Simulation summary

Compound & Symmetry & Case & measured & Functional & Remark & Result \\
\hline
ferroelectric orthorhombic hafnium oxide & - & - & HfO2 (phase not stated): formation enthalpy = -271 kcal/mol (298 K) & r2SCANh & - & E$_{f}$ -3.8 eV per atom \\
Fe$_{2}$O$_{3}$·H$_{2}$O & P2/c, #13 & - & FeHO2 (Pnma): formation enthalpy = -560 kJ/mol (powder, 298.15 K, transposed temperature drop calorimetry) & r2SCAN+U+rVV10 & - & E$_{f}$ -1.4 eV per atom \\
cesium uranate & I4/mmm, #139 & - & density = 6.57 g/cm³ (ceramic, 298 K, theoretical density from X-ray lattice parameters, hot-pressed sample, powder XRD) & r2SCAN+rVV10 & - & D$_{calc}$ 6.65 g/cm3; signed distance to the hull of all other phases (positive above) -118 meV per atom; E$_{coh}$ 5.59 eV per atom \\
CaCu$_{2}$NaP$_{2}$ & P6$_{3}$/mmc, #194 & - & - & DFT (r2SCAN) & - & E$_{f}$ -0.7 eV per atom \\
Cl$_{9}$K$_{3}$Th$_{2}$ & P6$_{3}$/mmc, #194 & - & - & r2SCAN+rVV10 & - & average volume per atom 32 Å³ per atom \\
LiHoF4 & I41/a & - & - & hybrid DFT (HSE06) & - & average volume per atom 12 Å³ per atom \\
Pb2InNbO6 & P21/c & - & - & DFT (r2SCAN) & - & D$_{calc}$ 8.54 g/cm3; E$_{coh}$ 5.16 eV per atom \\
ordered HfI$_{0.5}$Br$_{1.5}$ & Pmn2$_{1}$, #31 & - & - & hybrid DFT (HSE06) & - & computed smallest direct band-gap energy E$_{g}$,dir 1.10 eV \\
CsLuO$_{2}$ & R$\bar{3}$m, #166 & - & CsLuO2 (phase not stated): density = 7.8 g/cm³ & DFT (r2SCAN) & - & D$_{calc}$ 7.98 g/cm3; signed distance to the hull of all other phases (positive above) 1 meV per atom; E$_{coh}$ 5.53 eV per atom \\
silicon diphosphide & R$\bar{3}$m, #166 & - & SiP2 (Pa-3): volume = 15.36 Å³/atom (diffraction) & r2SCAN+rVV10 & - & average volume per atom 17 Å³ per atom \\
LiBeVO4 & I-4 & - & - & DFT (r2SCAN) & - & E$_{f}$ -2.6 eV per atom \\
ClCrCs$_{4}$P$_{2}$ & I4/m, #87 & - & - & r2SCAN+rVV10 & - & D$_{calc}$ 4.22 g/cm3; E$_{coh}$ 2.76 eV per atom; DOS at the Fermi level 0.266 per eV per atom \\
RbPbF3 & Pmmn & - & - & DFT (r2SCAN) & - & net magnetization 0.0 μB/atom \\
Fe$_{3}$Na$_{7}$O$_{10}$ & C2/m, #12 & - & - & r2SCAN+U & - & D$_{calc}$ 3.71 g/cm3 \\
germanium disulfide & I$\bar{4}$2d, #122 & - & - & DFT (r2SCAN) & - & net magnetization 0.0 μB/atom \\
B1 lithium fluoride & - & - & - & DD-r2SCANH & - & bandgap difference (lowest direct − fundamental, DD-r2SCANH) 0.00 eV \\
MgSi$_{2}$Sm$_{2}$ & P4/mbm, #127 & - & - & DFT-PBE & - & E$_{f}$ -0.7 eV per atom \\
CoH$_{6}$Ti$_{2}$ & Fm$\bar{3}$m, #225 & - & - & DFT (r2SCAN) & - & computed E$_{g}$ 0.0 eV \\
Mn$_{2}$O$_{3}$Zn & I$\bar{4}$m2, #119 & - & - & DFT (r2SCAN) & - & D$_{calc}$ 4.96 g/cm3; E$_{coh}$ 4.55 eV per atom \\
PtSiV & Pnma, #62 & NM calculation & - & DFT (r2SCAN) & - & E$_{f}$ -0.7 eV per atom \\
F$_{4}$LiMn & P1, #1 & - & - & r2SCAN+U & the magnetic order is undecided & maximum atomic magnetic moment μ$_{max}$ 3.27 μ_B; magnetization 0.41 T; energy of the lowest non-ferromagnetic order relative to the ferromagnetic state 0.0 meV per magnetic atom \\
Cr$_{2}$H$_{12}$Li$_{5}$ & C2/m, #12 & - & - & DFT (r2SCAN) & - & E$_{f}$ -0.3 eV per atom \\
Ca$_{3}$NeO$_{4}$Tl$_{2}$ & P$\bar{3}$m1, #164 & - & - & r2SCAN+rVV10 & - & D$_{calc}$ 5.90 g/cm3; signed distance to the hull of all other phases (positive above) 10 meV per atom; E$_{coh}$ 4.45 eV per atom \\
KLaO2 & P63/mmc & - & - & hybrid DFT (HSE06) & - & computed E$_{g}$ 4.7 eV \\
MgZr2N2Se2 & R-3m & - & - & DFT (r2SCAN) & - & net magnetization 0.0 μB/atom \\
FeLaO$_{4}$Sr & P4/mmm, #123 & - & - & r2SCAN+U & - & D$_{calc}$ 5.92 g/cm3 \\
Ba3Lu4O9 & C2/m & - & Ba3Lu4O9 (R3): band gap = 5.64 eV (powder, diffuse reflectance) & hybrid DFT (HSE06) & - & computed E$_{g}$ 4.2 eV \\
AlO$_{6}$PSi & I222, #23 & - & - & DFT (r2SCAN) & - & D$_{calc}$ 1.78 g/cm3; signed distance to the hull of all other phases (positive above) 70 meV per atom; E$_{coh}$ 6.03 eV per atom \\
TlInO2F2 & Fdd2 & - & - & DFT (r2SCAN) & - & E$_{f}$ -1.8 eV per atom \\
PrMg3 & Fm-3m & - & volume = 25.48 Å³/atom (diffraction) & r2SCAN+rVV10 & - & average volume per atom 25 Å³ per atom \\
Fe2In2Cr7S16 & Pm & - & - & DFT (r2SCAN) & - & D$_{calc}$ 3.91 g/cm3; signed distance to the hull of all other phases (positive above) 8 meV per atom \\
WTeSe & Cm & - & - & r2SCAN+rVV10 & - & E$_{f}$ -0.3 eV per atom \\